Calculated properties

HSE06 hybrid DFT predicts that rock-salt SnTe (remark: perhaps up to 10% too high, since a strain may close the gap in r²SCAN, which corrects its k-mesh) has a B$_0$ of 44 GPa. In experiments on it, the bulk modulus is 45.7 GPa (cubic, single crystal, 80 K, from single-crystal elastic constants). optB88-vdW predicts that Tl2Cd2(SO4)3 [P213] has a B$_0$ of 33 GPa. DFT-LDA predicts that khatyrkite (CuAl$_2$) has a B$_0$ of 116 GPa. In the lab, it shows a bulk modulus of 117 GPa (powder, equation of state fit). RPBE predicts that C16 Zr$_2$Ni has a B$_0$ of 112 GPa. When it is measured, the bulk modulus is 119 GPa (CuAl2 (C16) type, extrapolated to 0 K). r2SCANh predicts that orthorhombic Re$_2$P [Pnma] has a B$_0$ of 331 GPa. When it is measured, the bulk modulus is 304 GPa (powder). r2SCAN meta-GGA predicts that spinel MnFe$_2$O$_4$ has a B$_0$ of 172 GPa. When it is measured, the bulk modulus is 185 GPa (spinel). HSE06+D3 gives rock-salt SrTe a B$_0$ of 39 GPa. When it is measured, the bulk modulus is 40 GPa. DFT (PBEsol) gives tetragonal Fe$_2$As [P4/nmm] a B$_0$ of 172 GPa. When Fe2As (P4/nmm) is measured, the bulk modulus is 168.6 GPa (high-pressure synchrotron X-ray diffraction). PET-MAD, Reuss's bound at 300 K, on a structure that the potential relaxed and DFT didn't gives Nb$_2$SnC MAX phase a B$_0$ of 122 GPa. Experiment gives it a bulk modulus of 180 GPa (211 MAX phase, hexagonal, powder, 300 K, high-pressure synchrotron XRD in DAC). DFT (PBE) gives rock-salt YSb a B$_0$ of 60 GPa. Measurements on it find a bulk modulus of 66 GPa (NaCl type). BEEF-vdW predicts that CsMnBr3 [P63/mmc] has a B$_0$ of 12 GPa. vdW-DF-cx gives titanite-type CaSi$_2$O$_5$ [C2/c] a B$_0$ of 170 GPa. In experiments on it, the bulk modulus is 178.2 GPa (titanite A2/a, isothermal, A2/a phase stable above about 0.2 GPa, K' fixed at 4, high-pressure X-ray diffraction). BEEF-vdW predicts that chalcopyrite ZnSnAs$_2$ has a B$_0$ of 50 GPa. RPBE predicts that Zr$_2$InC MAX phase has a B$_0$ of 112 GPa. As measured, Zr2InC (P63/mmc) has a bulk modulus of 127 GPa (MAX phase). DFT (PBEsol) predicts that layered perovskite Sr$_2$RuO$_4$ has a B$_0$ of 152 GPa. MS2 predicts that cubic CdF$_2$ has a B$_0$ of 109 GPa. Measurements on it find a bulk modulus of 105.4 GPa (fluorite, 295 K, adiabatic, ultrasonic pulse). BEEF-vdW predicts that skutterudite CoAs$_3$ has a B$_0$ of 102 GPa. In the lab, CoAs3 (Im-3) shows a bulk modulus of 101 GPa (skutterudite). OFR2 predicts that 3C-Ag has a B$_0$ of 118 GPa. Measurements on Ag (Fm-3m) find a bulk modulus of 103.6 GPa. BEEF-vdW gives alpha-Al2O3 [R-3c] a B$_0$ of 231 GPa. As measured, Al2O3 (R-3c) has a bulk modulus of 254 GPa (corundum, polycrystal, 298 K). r2SCAN meta-GGA gives bismuthinite (Bi2S3) [Pnma] a B$_0$ of 28 GPa. Experiment gives it a bulk modulus of 36.6 GPa (pressure-volume equation of state). vdW-DF3-opt2 predicts that 1T-SnS$_2$ has a B$_0$ of 36 GPa. Experimentally, it has a bulk modulus of 29 GPa (berndtite, single crystal, linear P-V fit to 5 GPa, static compression). optB86b-vdW gives hexagonal WB$_4$ [P6$_3$/mmc] a B$_0$ of 296 GPa. When WB4 (hexagonal hP10, P63/mmc) is measured, the bulk modulus is 262.5 GPa (single crystal, 295 K, single-crystal X-ray diffraction under pressure to 54 GPa). vdW-DF3-opt2, Reuss's bound, as under hydrostatic pressure gives FeOCl [Pmmn] a B$_0$ of 31 GPa. In the lab, it shows a bulk modulus of 45 GPa (FeOCl type, 6 K, XRD equation of state). BEEF-vdW gives hcp Lu a B$_0$ of 47 GPa. In experiments on Lu (P63/mmc), the bulk modulus is 47.6 GPa (CRC handbook value).